Formula  Space group  Case  Theory  Remark  Magnetic moment per atom [μ_B/atom]  experiment
CeSb  Fm-3m  +1% biaxial strain in the (001) plane  LDA  -  0.55  unstrained CeSb (field-aligned paramagnetic phase above the 1/3 plateau, Fm-3m): saturation moment per atom 1 μB (single crystal, SQUID magnetometry)
MnPtSb  #131  -  r²SCAN  -  1.54  MnPtSb (C1_b half-Heusler, F-43m): saturation moment per atom 1.33 μB
Ti$_{3}$Ag  #221  (001)-plane biaxial strain: -2%  PBEsol  doubtful: differences from other cells or methods may come from unequal k-meshes, smearings or other settings  0.00  -
FeTe  Cmme  -2.4% biaxial strain in the (001) plane  rev-vdW-DF2  -  0.00  -